Simulation summary

Compound & Symmetry & Case & measured & Method & Remark & Volume [Å³ per atom] \\
\hline
SnGeSSe$_{3}$ & P3m1 & - & - & PET-OMat-S+D3(BJ) (machine-learned potential) & - & 23.3 \\
La$_{2}$YLuO$_{6}$ & P3m1 & - & - & PBEsol & - & 14.4 \\
Cr$_{2}$PAs & Pmn2$_{1}$ & uniaxial strain ∥ [010]: +1% & - & MACE-MPA-0 (machine-learned potential) & - & 13.5 \\
Mo2VReS8 & P-6m2 & - & - & PBE+D3(BJ) & - & 17.0 \\
Pd$_{2}$Si & P6$_{3}$/mmc & - & Pd2Si (P-62m): volume 13.94 Å³/atom (diffraction) & LDA & - & 13.6 \\
Pb$_{2}$CrSe$_{2}$Te & P3m1 & - & - & MACE-MPA-0 (machine-learned potential) & doubtful: it relaxed to a cell whose proportions differ from the given one's by over 8% & 27.3 \\
HfTeF$_{2}$ & P4/mmm & under biaxial strain of +1% in the (001) plane & - & PET-MAD-S 1.6 (machine-learned potential) & - & 24.5 \\
Ge$_{2}$Si$_{3}$O$_{10}$ & C2 & under biaxial strain of +0.5% in the (001) plane & - & MACE-MPA-0 (machine-learned potential) & - & 22.4 \\
YbPd2Pb2 & I4/mmm & at 3 GPa & - & PBEsol & - & 23.3 \\
trigonal ordered TaW₀.₅Mo₀.₅P₂ & P3m1 & - & - & PBEsol & - & 14.8 \\
NaMoO$_{3}$ & R$\bar{3}$c & R3c starting geometry & - & PBEsol & - & 11.4 \\
Mn$_{2}$Pt$_{3}$Ni$_{3}$ & P4mm & - & - & MACE-MPA-0 (machine-learned potential) & - & 13.5 \\
PbSi$_{7}$C$_{8}$ & P3m1 & at 20 gigapascals & - & PET-OMat-S (machine-learned potential) & - & 10.4 \\
In$_{3}$GaN$_{3}$As & Amm2 & - & - & revPBE+D3(BJ) & - & 17.3 \\
Ni$_{3}$Sb & P6$_{3}$/mmc & - & Ni3Sb (Pmmn): volume 13.02 Å³/atom (diffraction) & PET-OMAD-S (machine-learned potential) & - & 12.4 \\
K$_{2}$TaNbO$_{6}$ & P4/mmm & at 10 gigapascals & - & MACE-MPA-0 (machine-learned potential) & - & 12.5 \\
NiPt & R$\bar{3}$m & under biaxial strain of -1% in the (0001) plane & - & SevenNet-0 (machine-learned potential) & - & 13.4 \\
InAl4 & I4/mmm & - & - & MACE-MPA-0 (machine-learned potential) & - & 18.4 \\
Li12Mn4SO11 & Amm2 & - & - & PBEsol & not the ground state & 10.5 \\
ZrSnS$_{4}$ & P$\bar{4}$m2 & at 4 gigapascals & - & PET-OMat-S (machine-learned potential) & - & 20.9 \\
MgTiO$_{3}$ & P4mm & at 5 gigapascals & MgTiO3 (R-3) at ambient pressure: volume 10.25 Å³/atom (diffraction) & MACE-MPA-0 (machine-learned potential) & - & 12.2 \\
Sc$_{4}$BN$_{5}$ & C2/m & - & - & PET-MAD-S 1.6 (machine-learned potential) & - & 10.4 \\
Si2GeO6 & C2 & - & - & rigid-ion Morse (force field) & - & 13.7 \\
In$_{3}$AlSb$_{4}$ & R3m & under biaxial strain of +1.5% in the (0001) plane & - & PET-OMat-S (machine-learned potential) & - & 35.6 \\
Pb$_{3}$TiZr$_{2}$O$_{9}$ & Cmmm & at 12 gigapascals & - & LDA & - & 12.4 \\
Ge$_{2}$HfSiN$_{4}$O$_{2}$ & P1 & uniaxial strain ∥ [010]: +2% & - & PET-OMAD-S (machine-learned potential) & - & 14.8 \\
BeCd4Zn3Te8 & Pm & - & - & LDA & - & 29.0 \\
NaCuO2 & P4/mmm & - & NaCuO2 (C2/m): volume 11.44 Å³/atom (diffraction) & SevenNet-l3i5 (machine-learned potential) & - & 11.6 \\
CsRbH$_{2}$ & P4/mmm & - & - & PET-OMat-S (machine-learned potential) & - & 26.3 \\
TiCoSi & P-62m & - & - & RPBE & - & 13.3 \\
Ta$_{5}$V$_{5}$N$_{12}$ & P321 & - & - & PBEsol & - & 9.9 \\
cubic LaCoO3 & Pm-3m & at 3 GPa & LaCoO3 (Pm-3m) at ambient pressure: volume 11.15 Å³/atom (diffraction) & MACE-MPA-0 (machine-learned potential) & - & 11.5 \\